At the DD-PBE0 level, Li3TaO4 in C2/m (under biaxial strain of -3% in the (001) plane, other dimensions fixed) shows a theoretical band gap of 4.38 eV. When unstrained Li3TaO4 (alloy, Fm-3m) is measured, the band gap is 4.65 eV. At the PBEsol level, Hf2GePtS8 in C2/m (remark: doubtful) shows a conduction-band effective mass of 0.38 m₀. At the HSE06 level, Ba3CaSe4 in Cmmm shows a volume per atom of 34.0 Å3/atom. At the HSE06 level, TiNbMoCu5 in P4/mmm shows a frequency of the lowest Γ-point optical mode (negative values denote imaginary frequencies) of 129.9 cm^-1. According to r2SCAN, Hf3P4 in I-43d has a ρ of 9.132 g cm⁻³, a mean nearest-neighbour (NN) spacing of 2.662 Å, a cell parameter a of 7.828 Å and a mean P-site bond distance (CN = 9) of 2.793 Å. At the PBEsol level, RbCdCl3 in P63/mmc (-1.5% biaxial strain in the (10-10) plane) (remark: without LO-TO splitting) shows a highest Γ-point phonon frequency of 261 cm^-1. According to rVV10, 1T-TiS2 (sheared by +3.38% between the [11-20] and [1-100] axes) (remark: without LO-TO splitting) has a highest Γ-point phonon frequency of 349 cm^-1. At the SCAN level, Co2NiCdN in P4/mmm (cell parameters taken from Co2NiZnN) shows a DOS within ~0.2 eV of EF of 0.403 states/eV per atom, a spin polarization ratio near the Fermi energy of -59.79 % and a maximum local spin moment of 1.384 μ_B.